1. Al₂AsB₂N₂P [No. 187], +3.6% shear deformation between [112̄0] and [0001]: PBE+D3(BJ) energy relative to the unstrained cell 0.540 meV/atom, shear stress 0.333 GPa
2. Ga2AlN3 [P3m1], +2% biaxial strain in the (0001) plane: GW (G₀W₀@LDA) theoretical smallest direct gap 3.391 eV; vs lab value: Ga2AlN3 (alloy, P63mc): band gap 4.09 eV (film, photoluminescence peak)
3. CdS [No. 186], (101̄0)-plane biaxial strain: -0.5%: Stillinger-Weber (force field) volume 24.7 Å³/atom; vs lab value: unstrained CdS (F-43m): volume 24.81 Å³/atom (diffraction)
4. AlAs₃BIn [No. 44]: PET-OMAD-S (machine-learned potential) (remark: without LO-TO splitting) top optical phonon 556 cm-1
5. Zn2SeTe [R3m], +2% uniaxial strain along [0001], other dimensions held: RPBE energy relative to the unstrained cell 2.852 meV/atom, uniaxial stress, positive in tension 1.492 GPa
6. Ge₃O₈Ti [No. 10]: PBEsol volume 9.7 Å³/atom
7. ordered CaW₀.₅Mo₀.₅O₄ [No. 5], (010)-plane biaxial strain: +1%: HSE06@PBE theoretical smallest direct gap 5.119 eV
8. MoN₅Ti₄ [No. 187]: revPBE volume 10.0 Å³/atom
9. tetragonal BaFe2As2 [I4/mmm], +1.6% uniaxial strain along [001], other dimensions held: PBEsol mean distance to the nearest neighbour 2.508 Å, shortest distance from Ba to its first shell of neighbours 3.368 Å, longest distance from Ba to its first shell of neighbours 4.343 Å
10. CoCuNi₂ [No. 12], (001)-plane biaxial strain: -1%: PBEsol volume 10.5 Å³/atom
11. HfN₄VZr₂ [No. 25], constrained to the HfZr₂TiN₄ lattice: rSCAN net moment 0.26 μB/atom
12. CNTi₂ [No. 25], (100)-plane biaxial strain: +1.2%: PBE volume 10.5 Å³/atom
13. ordered Hf₁.₅Zr₀.₅CN [No. 139], -2.25% biaxial strain parallel to (001), zero out-of-plane strain: PBEsol density of states within about 0.2 eV of the Fermi level 0.213 states/eV per atom, energy relative to the unstrained cell 28.62 meV/atom, mean in-plane stress, positive in tension -18.04 GPa
14. γ-Co₂O₄Si, spins antiparallel between neighbouring (001) planes: PBE volume 9.7 Å³/atom; vs lab value: Co2O4Si (Pnma): volume 10.56 Å³/atom (diffraction)
15. AuInO [No. 67], (100)-plane biaxial strain: -3%: PBEsol lattice constant a 6.474 Å, lattice constant b 8.222 Å, lattice constant c 4.365 Å, density 9.371 g/cm³, mean distance to the nearest neighbour 2.101 Å, shortest distance from Au to its first shell of neighbours 2.011 Å
16. AlF₆NaNi [No. 150]: PBE+U energy of formation -3.17 eV/atom
17. Na5SrCaP3 [I-4m2]: PBE energy of formation -0.55 eV/atom
18. CsPbI3 [P4/mbm]: LAK mean electron mass 0.21 m_e
19. Mg₂N₅P₃Si₄Zn₂ [No. 1], +2% strain along the [100] axis, no transverse cell relaxation: PBE mean distance to the nearest neighbour 1.955 Å, shortest distance from P to its first shell of neighbours 2.228 Å, longest distance from P to its first shell of neighbours 2.417 Å
20. LaLiSe₈W₂ [No. 82]: PBEsol lattice constant a 6.384 Å, lattice constant c 15.51 Å, density 6.017 g/cm³, mean distance to the nearest neighbour 2.439 Å
21. In₂Mg₂O₅ [No. 194], (112̄0)-plane biaxial strain: +2%: r²SCAN energy relative to the unstrained cell 5.647 meV/atom, mean in-plane stress, positive in tension 3.716 GPa
22. LiMn₃NaO₆ [No. 5], +3% strain along the [100] axis, no transverse cell relaxation: PBEsol largest spin moment on one atom 3.522 μB, energy relative to the unstrained cell 3.645 meV/atom, uniaxial stress, positive in tension 4.087 GPa
23. FeRu3Zn2Pb2 [I4mm]: MACE-MPA-0 (machine-learned potential) volume 16.3 Å³/atom
24. Fe3PtNi2 [C2/m]: PET-OMat-S (machine-learned potential) (remark: without LO-TO splitting) top optical phonon 260 cm-1
25. Te₂Zr [No. 164]: rev-vdW-DF2 density of states within about 0.2 eV of the Fermi level 0.315 states/eV per atom, mean Fermi velocity 4.832 10⁵ m/s
26. alpha-cristobalite O₂Si: PBEsol+D3(BJ) theoretical smallest direct gap 5.513 eV; vs lab value: O2Si (P42/mnm): optical gap 8.75 eV (single crystal, 290 K, optical absorption threshold)
27. ordered Hg₀.₅Mg₀.₅S [No. 186]: LDA lowest optical phonon at the zone centre (negative if imaginary) 23.33 cm⁻¹
28. AlGaInP₃ [No. 156], (0001)-plane biaxial strain: -2%: PBEsol lattice constant a 3.873 Å, lattice constant c 9.833 Å, density 3.958 g/cm³, mean distance to the nearest neighbour 2.375 Å, shortest distance from Al to its first shell of neighbours 2.348 Å, longest distance from Al to its first shell of neighbours 2.368 Å
29. ordered In₀.₅Ga₀.₂₅Al₀.₂₅Sb [No. 6]: PBE volume 33.0 Å³/atom
30. LaScB2O6 [R-3], -0.75% uniaxial strain along [11-20]: MACE-MPA-0 (machine-learned potential) energy relative to the unstrained cell 0.295 meV/atom, uniaxial stress, positive in tension -1.028 GPa
31. AgLiNbZr [No. 25], (100)-plane biaxial strain: +1%: r²SCAN density of states within about 0.2 eV of the Fermi level 0.879 states/eV per atom, mean in-plane stress, positive in tension 1.312 GPa
32. CaF2-type CoSi₂, +1% strain along the [111] axis, no transverse cell relaxation: PBE (remark: without LO-TO splitting) top optical phonon 325 cm-1